First-principles data

SmPd₂Al₂ (space group I4/mmm, #139) was studied in SevenNet-0 (machine-learned potential) (remark: doubtful: it relaxed to a cell whose proportions differ from the given one's by over 8%), where its C44 equals 46.42 GPa, its polycrystalline Poisson's ratio ν (Hill average) equals 0.370, its aggregate compressional wave velocity V$_P$ equals 4.720 km s⁻¹, its shear sound speed (polycrystalline) equals 2.144 km s⁻¹ and its Debye temperature Θ$_D$ from the average sound velocity equals 268.4 K.
YTiZr$_2$ intermetallic (space group P3m1, trigonal) was studied in MACE-MPA-0 (machine-learned potential), where its C44 equals 26.84 GPa.
Within MACE-MPA-0 (machine-learned potential), In$_6$Sb$_5$N (space group P31m, trigonal) is found to have a C44 of 19.00 GPa, a polycrystalline Poisson's ratio ν (Hill average) of 0.321, an aggregate compressional wave velocity V$_P$ of 3.581 km s⁻¹, a shear sound speed (polycrystalline) of 1.840 km s⁻¹ and a Debye temperature Θ$_D$ from the average sound velocity of 194.4 K.
Within MACE-MPA-0 (machine-learned potential), VMnZn6 (space group P4/mmm) is found to have a C44 of 79.30 GPa.
ZrCo6Ge3Si3 (space group P-6m2) was studied in SevenNet-l3i5 (machine-learned potential), where its C44 equals 63.09 GPa.
Hf$_3$CrC$_2$N$_2$ (space group P4mm, tetragonal) was studied in MACE-MPA-0 (machine-learned potential), where its C44 equals 113.4 GPa.
Within rVV10, B$_3$N$_2$P (space group P6$_3$/mmc, hexagonal) (remark: doubtful) is found to have a C44 of 3.70 GPa and a polycrystalline Poisson's ratio ν (Hill average) of 0.283.
TiLi2 (space group P63/mmc) was studied in SevenNet-0 (machine-learned potential), where its C44 equals 16.30 GPa, its polycrystalline Poisson's ratio ν (Hill average) equals 0.395, its aggregate compressional wave velocity V$_P$ equals 6.474 km s⁻¹, its shear sound speed (polycrystalline) equals 2.697 km s⁻¹ and its Debye temperature Θ$_D$ from the average sound velocity equals 360.6 K.
Within MACE-MPA-0 (machine-learned potential), MgCdZn2O4 (space group P3m1) is found to have a C44 of 26.65 GPa.
Experimentally, MgAg (Pm-3m) has a C44 of 48 GPa (B2, single crystal, 298 K). B2 MgAg (space group Pm-3m) was studied in GGA-PBEsol, where its C44 equals 55.75 GPa, its polycrystalline Poisson's ratio ν (Hill average) equals 0.315, its aggregate compressional wave velocity V$_P$ equals 4.275 km s⁻¹, its shear sound speed (polycrystalline) equals 2.222 km s⁻¹ and its Debye temperature Θ$_D$ from the average sound velocity equals 284.0 K.
Within MACE-MPA-0 (machine-learned potential), ordered Sn$_{0.1}$Si$_{0.4}$Ge$_{0.5}$ (space group R3m, rhombohedral) is found to have a C44 of 32.25 GPa.
Ge$_3$Si$_{11}$ (space group R3m, rhombohedral) was studied in Tersoff (force field), where its C44 equals 47.07 GPa, its polycrystalline Poisson's ratio ν (Hill average) equals 0.259, its Vickers hardness predicted by an empirical model equals 8.032 GPa, its aggregate compressional wave velocity V$_P$ equals 7.335 km s⁻¹, its shear sound speed (polycrystalline) equals 4.183 km s⁻¹ and its Debye temperature Θ$_D$ from the average sound velocity equals 505.3 K.
Within GGA-PBE, the yttrium cadmium bismuth oxide YCd$_4$BiO$_4$ (space group P4/mmm, tetragonal) is found to have a C44 of 26.70 GPa.
the copper tin arsenide Cu$_4$SnAs$_{10}$ (space group R3m, rhombohedral) was studied in MACE-MPA-0 (machine-learned potential), where its C44 equals 13.93 GPa.
Within MACE-MPA-0 (machine-learned potential), Hf$_3$ZrCN$_3$ (space group I4mm, tetragonal) is found to have a C44 of 146.2 GPa, a polycrystalline Poisson's ratio ν (Hill average) of 0.254, an aggregate compressional wave velocity V$_P$ of 6.572 km s⁻¹, a shear sound speed (polycrystalline) of 3.773 km s⁻¹ and a Debye temperature Θ$_D$ from the average sound velocity of 546.2 K.
the yttrium indium nitride YInN$_2$ (space group P4/mmm, tetragonal) was studied in GGA-PBE, where its C44 equals 104.5 GPa.
Within SevenNet-0 (machine-learned potential), Ga$_6$AsSb$_5$ (space group P3m1, trigonal) is found to have a C44 of 15.56 GPa, a polycrystalline Poisson's ratio ν (Hill average) of 0.322, a Vickers hardness predicted by an empirical model of 2.603 GPa, an aggregate compressional wave velocity V$_P$ of 3.531 km s⁻¹, a shear sound speed (polycrystalline) of 1.809 km s⁻¹ and a Debye temperature Θ$_D$ from the average sound velocity of 196.5 K.
Ga2TeSe (space group P3m1) was studied in MACE-MPA-0+D3(BJ) (machine-learned potential), where its C44 equals 13.95 GPa.
Within SevenNet-l3i5 (machine-learned potential), the zinc hafnium tin oxide Zn$_2$HfSnO$_6$ (space group R3, rhombohedral) is found to have a C44 of 65.82 GPa, a polycrystalline Poisson's ratio ν (Hill average) of 0.312, an aggregate compressional wave velocity V$_P$ of 5.895 km s⁻¹, a shear sound speed (polycrystalline) of 3.080 km s⁻¹ and a Debye temperature Θ$_D$ from the average sound velocity of 450.3 K.
Measurements on RuAl (Pm-3m) find a Poisson's ratio of 0.28 (polycrystal, experimental column of Table 8). Within GGA-PBEsol, B2 RuAl (space group Pm-3m) is found to have a C44 of 136.9 GPa, a polycrystalline Poisson's ratio ν (Hill average) of 0.277, an aggregate compressional wave velocity V$_P$ of 6.821 km s⁻¹, a shear sound speed (polycrystalline) of 3.789 km s⁻¹ and a Debye temperature Θ$_D$ from the average sound velocity of 531.8 K.
the titanium copper antimonide TiCuSb (space group P6$_3$/mmc, hexagonal) was studied in SevenNet-l3i5 (machine-learned potential), where its C44 equals 43.66 GPa, its polycrystalline Poisson's ratio ν (Hill average) equals 0.392, its aggregate compressional wave velocity V$_P$ equals 4.780 km s⁻¹, its shear sound speed (polycrystalline) equals 2.018 km s⁻¹ and its Debye temperature Θ$_D$ from the average sound velocity equals 264.8 K.
the tantalum hafnium silicide TaHfSi$_2$ (space group R-3m, rhombohedral) was studied in MACE-MPA-0 (machine-learned potential), where its C44 equals 115.8 GPa, its polycrystalline Poisson's ratio ν (Hill average) equals 0.268, its aggregate compressional wave velocity V$_P$ equals 4.680 km s⁻¹, its shear sound speed (polycrystalline) equals 2.634 km s⁻¹ and its Debye temperature Θ$_D$ from the average sound velocity equals 334.8 K.
Zn2HgS2Te (space group P3m1) (on the lattice of Cd2HgS2Te) was studied in PET-OMAD-S (machine-learned potential), where its C44 equals 16.20 GPa, its polycrystalline Poisson's ratio ν (Hill average) equals 0.249, its aggregate compressional wave velocity V$_P$ equals 2.915 km s⁻¹, its shear sound speed (polycrystalline) equals 1.685 km s⁻¹ and its Debye temperature Θ$_D$ from the average sound velocity equals 183.8 K.
Within PET-OMat-S (machine-learned potential), the indium gallium aluminum nitride In$_4$GaAlN$_6$ (space group P3m1, trigonal) is found to have a C44 of 57.17 GPa.